Compound, Space group, System, Functional, Result, experiment
HgZnSSe, R3m, -, rev-vdW-DF2, formation energy from the elements -0.45 eV per atom, -
Y2SiGeO7, "Cm, monoclinic", under uniaxial strain of -2% in the [010] direction, HSEsol, calculated E_g^dir 6.183 eV, -
KCoF3, "P4/mmm, tetragonal", under uniaxial strain of -2% in the [100] direction, DFT-PBEsol, volume 12.9 A^3/atom, unstrained KCoF3 (Pm-3m): volume 13.49 Å³/atom (diffraction)
NaCuTiN2, "P-4m2, tetragonal", -, DFT-PBEsol, lowest zone-centre optic mode frequency (negative when imaginary) 105.4 1/cm; average high-frequency dielectric constant 7.684; directionally averaged long-wavelength refractive index 2.772, -
TiSiN2O, "Cc, monoclinic", -1.2% (010) biaxial strain, DFT (r2SCAN), volume 13.9 A^3/atom, -
WIr3, Pm-3m, -, DFT-PBEsol, volume 14.4 A^3/atom, WIr3 (P63/mmc): volume 14.35 Å³/atom (diffraction)
NaInO2, "R-3m, rhombohedral", -, LAK, m_e* 0.30 m₀, -
CsLaCl4, "R-3m, rhombohedral", -, SevenNet-0 (machine-learned potential), lowest zone-centre optic mode frequency (negative when imaginary) 40.62 1/cm, -